compound & space group & case & functional & remark & result & lab value \\
\hline
CuO & P42/mmc & - & r2SCAN meta-GGA & - & high-frequency edge of the phonon DOS 639 cm-1; first moment of the normalized phonon density of states 332 cm-1; TD derived from the average phonon frequency 638 K; width of the largest phonon bandgap 0 cm-1; phonon zero-point energy EZP 61.8 meV atom⁻¹; heat capacity per unit mass at constant volume and 298 K 0.495 J g⁻¹ K⁻¹ & CuO (C2/c): Debye temperature 390 K (calorimetric, low-temperature heat capacity) \\
HfS3 & P21/m & at 300 K & r²SCAN+rVV10 & - & lattice component of thermal conductivity (κl) 12 W m-1 K-1; kL (no isotope scattering) 12 W m-1 K-1; κ_lat (grain size 100 nm) 6.3 W m-1 K-1; phononic thermal diffusivity 6.9 mm²/s; CV 1.80 MJ/(m³ K); heat-capacity-weighted anharmonic linewidth (% of frequency) 1.3 & - \\
AlSiP3 & Pnma & electrons & r²SCAN+SOC & The undoped crystal's own electrons and holes change the coefficient by 10 μV/K or more up to 10¹⁸ per cm³ at 600 K and up to 10¹⁹ at 900 K, and the second set's often at heavier doping and lower temperature too. Those values hang on the gap, and on giving electrons and holes the same relaxation time. r2SCAN usually makes a gap too narrow. HSE06 gives these bands a gap of 0.87 eV & Seebeck coefficient (1e+18 cm⁻³ doping, 600 K) -422 μV/K; Seebeck coefficient (1e+19 cm⁻³ doping, 600 K) -300 μV/K; Seebeck coefficient (1e+20 cm⁻³ doping, 600 K) -128 μV/K & - \\
tetragonal Zr2Ni2AlSb & I-42d & - & r2SCAN meta-GGA & signs depend on the cell's orientation & ionic contribution to the electro-optic coefficient r41 0.21 pm/V; ionic contribution to the electro-optic coefficient r63 0.35 pm/V & - \\